Computed values

| formula | space group | system | functional | remark | result | observed |
|---|---|---|---|---|---|---|
| amorphous InGaZnO<sub>4</sub> cooled from the melt at 3 K/ps | - | O atom (bonded to 1 In and 2 Zn; 3.01 Å from the defect) at an O vacancy (charge 0; the missing O was bonded to 1 Ga and 2 Zn; nearest metals Zn at 1.5 Å, Ga at 1.7 Å, Zn at 1.9 Å, Zn at 3.2 Å and Zn at 3.5 Å) | HSE06 on r2SCAN geometries | such values missed their lab check; a learned potential made the glass | quadrupole coupling C_Q of ¹⁷O -2.95 MHz | - |
| a-Si<sub>3</sub>N<sub>4</sub> surface bearing 4.3 NH<sub>2</sub> groups and 4.3 NH groups per nm² | - | reaction C2F3O2* + H2O → CF3COOH + OH* at a full inhibitor layer of CF3COOH (bound by CF3COOH + NH2* → C2O2F3* + NH3; 3.4 per nm²), 1.16 nm² slab cell, gas phase at 10 Pa | transition-state theory on ωB97M-V//r2SCAN+rVV10 | r2SCAN+rVV10 missed its lab check on layers' densities and losses; its edge-sharing tetrahedra may be unusually reactive; one patch of a glass that a learned potential made; the slab has a lower form | Arrhenius activation energy of desorption of the gaseous product (250 °C) 0.70 eV; log10 of the rate constant of desorption of the gaseous product in s⁻¹ (250 °C) 10.1 | - |
| BAs (boron monoarsenide) | F-43m | 3-layer microtwin on (111), for the pair of bounding faces | LDA on r2SCAN geometries | - | step in an electron's potential energy across the fault (going towards the cation face) -0.056 eV | - |
| gas-phase dissociative electron attachment e⁻ + RhCp(N2) → Rh(N2) + Cp⁻ | - | - | PBE0-D3(BJ)//ωB97X-D3(BJ) | not checked against measurements; a ground state's spin is unsure | thermochemical threshold energy at 0 K 1.39 eV | - |
| Cu | Fm-3m | Mo migration by the vacancy mechanism, on Cu's site, paired with a vacancy of Cu | RPBE on r2SCAN geometries | - | magnetic moment of Mo (at the transition state) 1.26 μB | - |
| gas-phase reaction MoH2Cp2 + Si(OH)4 → MoH2(OSi(OH)3)Cp + CpH | - | second reactant: a molecular model of a silanol, in a model with no Si-H; surface modeled: silica | ωB97X-D3(BJ) | - | Mo-C distance (reacting bond in the first reactant) 2.22 Å; Mo-C Mayer bond order (reacting bond in the first reactant) 2.41; Hirshfeld charge on the Mo in the first reactant 0.35 e; H-O distance (reacting bond in the second reactant) 0.96 Å; H-O Mayer bond order (reacting bond in the second reactant) 0.94 | - |
| clean W(110) surface | - | reaction NMe3 → C3H8N* + H* (by C-H scission; NMe3 = trimethylamine), cell footprint 1.13 nm² | r2SCAN+rVV10 | this method missed its lab check on barriers | activation barrier (from the adsorbed state) 0.56 eV; transition-state energy (relative to the separated reactants) -0.86 eV | - |
| YAG (Y3Al5O12) | Ia-3d | interstitial Mo | r2SCAN with HSE06 band edges | a lower state may be missing; a further charge may be stable | lowest stable charge 0.00 e | - |
| α-quartz SiO2(0001) with 9.7 geminal silanols per nm² | - | etch step (*O)2SiF2 + FNO(g) → (*O)SiF3 + *ONO (FNO breaking the Si-O back bond), 1.44 nm² cell | HSE06-D3(BJ)//r2SCAN+rVV10 with a CCSD(T) cluster correction | r2SCAN+rVV10 missed its lab check on barriers; a lower path may exist | activation barrier (from the adsorbed state) 1.07 eV; transition-state energy (relative to the separated reactants) 0.72 eV; reverse barrier 0.21 eV | - |
| alpha-aluminium oxide | - | complex formed by zinc on the aluminum site and carbon on the aluminum site (Zn<sub>Al</sub>–C<sub>Al</sub>), C1-symmetric defect with net charge 0 | RPBE at r2SCAN's lattice | - | mean distance from C to 3 O neighbours (for the defect's C) 1.302 Å | - |
| HfO<sub>2</sub>, polar orthorhombic phase (Pca21) | - | in-plane lattice fixed to the polar phase's (011) plane at +1% biaxial strain, most stable orientation of this phase | HSE06 on r2SCAN+rVV10 geometries | not checked against measurements | calculated band gap 6.12 eV | - |
| Ga<sub>2</sub>Ni<sub>3</sub>Y | P6/mmm | - | r2SCAN meta-GGA | - | lattice constant a 8.864 Å; lattice constant c 3.880 Å | a = 8.7, c = 4.115 Å (diffraction) |
| baddeleyite (zirconium oxide) | - | complex formed by the hydrogen interstitial and the fluorine interstitial (H<sub>i</sub>–F<sub>i</sub>), lowest formation energy configuration for each q | DD-r2SCAN | the pair may not be bound; not checked against measurements | lowest principal value of the elastic dipole (positive if it expands the crystal) (charge -2, Fermi level at the valence band top) 2.6 eV; middle principal value of the elastic dipole (positive if it expands the crystal) (charge -2, Fermi level at the valence band top) 6.9 eV; highest principal value of the elastic dipole (positive if it expands the crystal) (charge -2, Fermi level at the valence band top) 10.3 eV | - |
| Si dangling bond back-bonded to three N atoms near the interface of Si<sub>3</sub>N<sub>4</sub> on the polar faces of Al<sub>0.25</sub>Ga<sub>0.75</sub>N | - | 5.1 Å into the amorphous Si3N4 from interface 2, the N face, (000-1), of Al0.25Ga0.75N against Si3N4, total charge 0, reaction: Si• + H2 → Si-H + H | HSE06 hybrid DFT | one path at one site in one model; not checked against measurements | energy of the initial state relative to the neutral dangling bond alone and H2 in the gas 0.41 eV; energy of the transition state relative to the neutral dangling bond alone and H2 in the gas 0.86 eV; energy of the final state relative to the neutral dangling bond alone and H2 in the gas 0.72 eV; reaction energy from separated reactants to separated products 0.53 eV | - |
| F on O's site in amorphous Ga-Zn oxide (Ga:Zn = 5:1) | - | at an O site originally bonded to Ga at 1.90 Å, Ga at 1.92 Å, Zn at 2.01 Å, Zn at 2.12 Å | DD-PBE0 | a learned potential made the glass; not checked against measurements; one site in one model | transition level below conduction band (+1/-1) 0.39 eV | - |
| Ni<sub>12</sub>P<sub>7</sub>Y<sub>2</sub> | P-6 | r²SCAN geometry | r2SCAN + SOC + Boltzmann transport with a constant mean free path | not checked against measurements | transverse orbital magnetoresistance Δρ/ρ (averaged over three axes, with field times mean free path at 100 T nm) 2.3 %; transverse orbital magnetoresistance Δρ/ρ (averaged over three axes, with field times mean free path at 1000 T nm) 78 %; longitudinal orbital magnetoresistance Δρ/ρ (averaged over three axes, with field times mean free path at 100 T nm) 1.1 %; longitudinal orbital magnetoresistance Δρ/ρ (averaged over three axes, with field times mean free path at 1000 T nm) 23 % | - |